We ran PBEsol on SrCd2As2 (space group P-3m1, #164) (biaxially strained by +1.2% in the ordered crystal's own (0001) plane) and found that its a is 4.495 Å and its lattice constant c is 7.285 Å. Measurements on unstrained SrCd2As2 (P-3m1) find a = 4.46, c = 7.42 Å.
We ran PBE on a (100) slab of scandium orthophosphate (ScPO4) (space group I-4, #82) (thickness t = 11.4 Å) and found that its E_vac − E_VBM is 6.6 eV.
When a neutral vacancy on the P sublattice in In3PAs2 (space group P3m1, #156) (24 atoms per supercell) is calculated with HSE06 (remark: doubtful), the total spin moment ms of the cell is 0.499 Bohr magnetons and the maximum site-projected spin moment is 0.048 Bohr magnetons.
We ran SevenNet-l3i5 (machine-learned potential) on In6P2SbAs3 (space group Pm, #6) and found that its formation energy from the elements is -0.2 eV/atom.